Task: estimate the r2SCAN result for Ba2MnTeO6 (Fm-3m).
Answer: ρ 6.618 g/cm3, nearest-neighbor distance averaged over all atoms 2.158 Å and lattice constant a 8.219 Å
Measurements on it find a = 8.226 Å (diffraction).

Task: estimate the PBEsol+SOC result for Rh3V (#221) (+1.6% (001) biaxial strain, out-of-plane dimension fixed) (remark: doubtful: the average over energy may be far from the value at the Fermi level itself, and can even change the other way).
Answer: density of electronic states g(E) within roughly 0.2 eV on either side of the Fermi level 0.647 states/eV per atom

Q: What does HSE06 give for Pd5Sr (#216) (remark: doubtful: it includes the strain energy of another functional's geometry)?
A: The heat of formation is -0.4 eV per atom.

Q: What does r2SCAN+rVV10 give for WSn3S6Se2 (Pm)?
A: The density of electronic states g(E) within roughly 0.4 eV on either side of the Fermi level is 0.181 states/eV per atom.

Task: estimate the MACE-MPA-0 (machine-learned potential) result for Cu3Hg5 (#123) (remark: without LO-TO splitting).
Answer: ω_max(Γ) 130 cm^-1

Task: estimate the r2SCAN+rVV10 result for CoAu5 (P4/mmm).
Answer: average volume per atom 16 Å³/atom

Task: estimate the PBEsol result for SrCaZnS3 (Cmcm).
Answer: electron effective mass 0.43 m_0

Q: What does SG4 give for Ga7N2P5 (I-4m2)?
A: The directionally averaged hole effective mass (harmonic mean) is 0.175 m_0.